First-principles data

* LaMn2Ge2(101) slab [No. 139], 7.5 Å slab: GGA-PBE net magnetic moment μ 1.00 Bohr magnetons per atom
* B6P5N [No. 157]: PBEsol+D3 mh* (harmonic average over directions) 0.386 m0
* TaNbO5 [No. 6], N-for-O substitution (NO) (next to 2 Ta), substitution level 1/20: r2SCAN meta-GGA a 3.841 Å, cell length b 3.856 Å, lattice parameter c 6.858 Å, ⟨d⟩ from the doped site to its 2 NNs 1.988 Å, ΔV_atom/V_atom 0.128 %
* Au2PbP2 [Cmcm]: GGA-PBE a 3.304 Å, cell length b 11.59 Å, lattice parameter c 11.39 Å, theoretical density 10.10 g/cm3, nearest-neighbor distance averaged over all atoms 2.429 Å, avg. distance from Pb to its 9 NNs 3.263 Å; vs experiment: a = 3.236, b = 11.371, c = 11.218 Å (diffraction, on the paper's own axes)